DFT results

| crystal | space group | system | lab value | method | remark | result |
|---|---|---|---|---|---|---|
| Ti4N3 | Cmmm | - | - | DFT-r2SCAN | - | volume 10.7 Å³ per atom |
| K2Hf2SnO7 | Pnma | - | - | DFT-r2SCAN | - | volume 14.3 Å³ per atom |
| Zn8Ge6IrSbO24 | P-1 | - | - | r2SCANh | - | formation energy -1.59 eV per atom |
| CaTa2O4 | Pbcm | - | - | DFT-HSE06 | - | magnetic moment 0.00 μB per atom |
| KV2Mo2O8(AsO4) | P212121 | - | - | r2SCAN+rVV10 | - | bulk modulus 25 GPa |
| Sr11P6O2 | C2 | - | - | DFT-r2SCAN | - | density 3.66 g/cm³; cohesive energy 4.00 eV/atom |
| Li12Ni9Al26Si (11-20) surface | P-3m1 | nonmagnetic calculation | - | r2SCAN+rVV10 | - | surface energy 1.10 J/m² |
| ScHfW3C5 | Pmm2 | - | - | DFT-r2SCAN | - | bulk modulus 315 GPa |
| TiIrGa5 (113) surface | P4/mmm | - | - | DFT-r2SCAN | perhaps lowered by a distortion | surface energy 0.95 J/m² |
| Ba5Ta4O15 | P-3m1 | ion: Li, by: interstitial, directions: 1 | - | HSE06 (on a learned potential's structures, which DFT didn't relax again where its forces were small, with any size correction from that potential's own relaxations, and in HSE06's lattice) | - | migration barrier for interstitial Li along the easiest path, by HSE06 1.97 eV |
| Ti6Al2O (311) surface | Fm-3m | - | - | DFT-r2SCAN | - | surface energy 2.34 J/m² |
| CsLa2ThSb2Te2 | R-3m | - | - | r2SCAN+rVV10 | - | volume 37.6 Å³ per atom |
| OsGa2 | Fddd | (311) surface | - | r2SCAN+rVV10 | - | surface energy 2.07 J/m² |
| Ti3N2S (0001) surface | P63/mmc | - | - | DFT-r2SCAN | - | work function 5.26 eV |
| bismuth ruthenium oxide pyrochlore | - | - | - | DFT-PBEsol | - | magnetic moment 0.00 μB per atom |
| strontium orthovanadate | R-3c | - | Sr3V2O8 (R-3m): volume = 14.10 Å³/atom (diffraction) | DFT-r2SCAN | - | volume 14.1 Å³ per atom |
| Ni2Pd3 (13-1) surface | C2/c | - | - | DFT-r2SCAN | - | work function 4.68 eV |
| RbSr5Cr8P8 | Amm2 | - | - | r2SCAN+rVV10 | - | exfoliation energy 34.3 meV/Å²; exfoliation energy without the dispersion term 25.1 meV/Å² |
| aluminium orthovanadate | I-4 | - | - | r2SCAN+U | - | shear modulus 13 GPa; Young's modulus 25 GPa |
| Pt2Ti13N12 (01-19) surface | P-3m1 | - | - | DFT-r2SCAN | - | work function 3.07 eV |
| ScFeOs2Al2 | P-3m1 | - | - | DFT-r2SCAN | - | spin polarisation of the current, negative for the minority spin 0.00 %; lowest plasma frequency of any direction 2.68 eV; highest plasma frequency of any direction 3.75 eV; resistivity times mean free path 21.2 10⁻¹⁶ Ω m²; resistivity times mean free path, along the best axis 17.6 10⁻¹⁶ Ω m²; resistivity times mean free path, along the worst axis 35.4 10⁻¹⁶ Ω m² |
| Y4Hf6Ga2N5 | C2/m | - | - | DFT-PBEsol | - | bulk modulus 143 GPa |
| ordered Mg0.75Zn0.25O | I4/mmm | - | - | r2SCAN+rVV10 | - | density 4.51 g/cm³; energy above competing phases 16 meV/atom; cohesive energy 4.99 eV/atom |
| Rb4Sn2Te7 | C2/c | - | - | DD-RSH-CAM | - | calculated band gap by DD-RSH-CAM 2.35 eV |
| PbGa15RhSn7O40 | P1 | - | - | r2SCANh | - | calculated band gap 2.05 eV |
| ZnIn6Al2GeN10 | P1 | Va_N×, at the N-rich extreme | - | DFT-r2SCAN | - | formation energy 0.44 eV |
| CeMgZr3N6 | Cmc21 | - | - | DFT-r2SCAN | - | density 6.25 g/cm³; energy above competing phases 14 meV/atom; cohesive energy 6.37 eV/atom |
| Cu2MgTiO4 | C2/c | - | - | DFT-r2SCAN | - | bulk modulus 147 GPa |
| Ba24ThZr2RuO32 | P4/mmm | - | - | DFT-HSE06 | - | calculated band gap 2.61 eV |
| Lu12AuTa3O28 | P2 | element: H | - | r2SCANh | - | mean binding energy of H in the voids 0.78 eV; swelling on filling with H 2.3 %; H atoms taken up per formula unit 2; calculated band gap once filled with H 3.48 eV |
| Lu2Mg2NiCuBi4 (01-18) surface | R3m | nonmagnetic calculation | - | r2SCAN+rVV10 | - | surface energy 0.94 J/m² |
| Ni4GaP | Pmc21 | - | - | DFT-r2SCAN | - | calculated band gap 0.00 eV |